DFT results

HSEsol predicts that PdCo3 (P-6m2, no. 187) (ferromagnetic order) has a density of states within about 0.2 eV of the Fermi level of 0.315 states/eV per atom, a spin polarisation near the Fermi level of -39.52 % and a largest spin moment on one atom of 1.930 μB.
PET-OMAD-S (machine-learned potential) gives In2BAl5N8 (Cm, no. 8) a formation energy of -0.90 eV per atom.
SevenNet-l3i5+D3(BJ) (machine-learned potential) predicts that SnCd4SiO8 (P2/m, no. 10) has a shear modulus (Hill average) of 48.49 GPa, a Young's modulus (Hill average) of 131.9 GPa, a Poisson's ratio (Hill average) of 0.360, a longitudinal speed of sound in a polycrystal of 5.583 km/s, a transverse speed of sound in a polycrystal of 2.609 km/s and an elastic Debye temperature of 381.3 K.
HLE17 predicts that VC (P-6m2, no. 187) has a density of states within about 0.2 eV of the Fermi level of 0.309 states/eV per atom, a mean Fermi velocity of 3.784 10⁵ m/s, a spin polarisation near the Fermi level of 39.49 % and a largest spin moment on one atom of 1.127 μB.
r²SCAN+D3(BJ) predicts that GaIn7Se4S4 (P3m1, no. 156) ((0001) in-plane biaxial strain of +3%) has a lattice constant a of 4.024 Å, a lattice constant c of 32.38 Å, a density of 4.818 g/cm³, a mean distance to the nearest neighbour of 2.590 Å, a shortest distance from Ga to its first shell of neighbours of 2.475 Å and a longest distance from Ga to its first shell of neighbours of 2.622 Å.
Measurements on Al (Fm-3m) find a volume of 16.60 Å³/atom (diffraction). DFT-PBEsol predicts that Al (P6/mmm, no. 191) has a volume of 16.9 Å³ per atom.
DFT-PBEsol gives Ti3TaC2Si2 (Pmm2, no. 25) (under 9 GPa pressure) a volume of 12.9 Å³ per atom.
PBEsol+D3 predicts that Al6Se5S (P3m1, no. 156) ((0001) in-plane biaxial strain of -1.5%) has a calculated band gap of 1.37 eV.
In the lab, NaZnF3 (Pnma) shows a volume of 11.72 Å³/atom (293 K, diffraction). BLYP+U gives NaZnF3 (R3c) a volume of 12.1 Å³ per atom.
OFR2 predicts that Cd2ZnTe3 (Immm) (remark: doubtful: it includes the strain energy of another functional's geometry) has a formation energy of -0.28 eV per atom.
When C18H10Cl2O2S2 (P-1) is measured, the volume is 11.20 Å³/atom (130 K, diffraction). HSE06+D3 gives C18H10Cl2O2S2 (P-1, no. 2) a volume of 11.5 Å³ per atom.
In experiments on RbCN (Fm-3m), the formation enthalpy is -117 kJ/mol (298.15 K). DFT-PBEsol predicts that RbCN (R3m, no. 160) has a formation energy of -0.19 eV per atom.
PBEsol+SOC gives LuTe (P-6m2) (on the lattice of HfTe) a density of states within about 0.2 eV of the Fermi level of 0.914 states/eV per atom and a mean Fermi velocity of 3.936 10⁵ m/s.
PET-OMat-S (machine-learned potential) predicts that AlLaBaO4 (I4mm, no. 107) has a lowest optical phonon at the zone centre (negative if imaginary) of 104.9 cm⁻¹.
MVS gives Cs2Na2Mg4Sb3As (I4mm) an electron effective mass of 0.28 electron masses.
As measured, VSi2 (P6422) has a formation enthalpy of -112 kJ/mol (give or take 0.021, by high-temperature calorimetry). hybrid DFT (HSE06) predicts that VSi2 (Pnma, no. 62) (remark: doubtful: it includes the strain energy of another functional's geometry) has a formation energy of -0.37 eV per atom.